Within PBE+D3(BJ), AuI (gold monoiodide) [P42/ncm, no. 138] (remark: without LO-TO splitting) is found to have a highest zone-center phonon of 199 cm-1.
Within BLYP, Y3In2AlN6 [P4mm] (remark: doubtful) is found to have a hole mass (harmonic mean over directions) of 0.834 m_e.
CaAgGe (calcium silver germanide) [P-62m, no. 189] was studied in DFT (r2SCAN), where its formation energy equals -0.45 eV/atom.
Zn2SSe [Pmn21, no. 31] (ε_biax = +1.6% in the (010) plane) was studied in vdW-DF-cx, where its volume equals 22.0 Å³/atom.
Within SevenNet-l3i5+D3(BJ) (machine-learned potential), Sn2Se3S [Cm, no. 8] is found to have a volume of 25.3 Å³/atom.
An atomically thin sheet of CoSb2Te4 was studied in DFT (PBE), where its magnetic moment equals 0.15 μB/atom.
Within LAK, PTaC2 [P63mc, no. 186] is found to have a density of states within about 0.2 eV of the Fermi level of 0.582 states/eV per atom.
Within WC, Co3NiSi4 (cobalt nickel silicide) [R3, no. 146] (constrained to the Co3PtSi4 lattice) is found to have a density of states within about 0.2 eV of the Fermi level of 0.432 states/eV per atom.
Janus SnSSe [P3m1] was studied in DFT-LDA, where its hole mass (harmonic mean over directions) equals 0.588 m_e.
Pb2ZrTiO6 (PZT 50/50) [P4/mmm, no. 123] was studied in DFT (PBE), where its calculated band gap equals 1.59 eV.
Within GFN1-xTB (tight binding), Al4PAs3 [Pmm2] (+0.75% biaxial strain in the (001) plane) is found to have a volume of 21.7 Å³/atom.
When unstrained AlN (P63mc) is measured, the volume is 10.43 Å³/atom (diffraction). AlN [F-43m] (+0.75% uniaxial strain along [111]) was studied in MEAM (force field), where its volume equals 10.4 Å³/atom.
ScNbH2 (scandium niobium hydride) [Pmmm, no. 47] (ε_biax = +1.2% in the (100) plane) was studied in PET-MAD-S 1.6 (machine-learned potential), where its lowest optical phonon at the zone centre (negative if imaginary) equals 195.8 cm⁻¹.
PdPtGeSi [Cc, no. 9] was studied in DFT (r2SCAN), where its calculated band gap equals 0.00 eV.
Within vdW-DF-cx, ReSSe [P-6m2, no. 187] (remark: doubtful: it includes the strain energy of another functional's geometry) is found to have a formation energy of -0.25 eV/atom.
Experiment gives GeFe2O4 (Fd-3m) a volume of 10.63 Å³/atom (diffraction). Within PET-OMat-S (machine-learned potential), spinel GeFe2O4 is found to have a volume of 11.1 Å³/atom.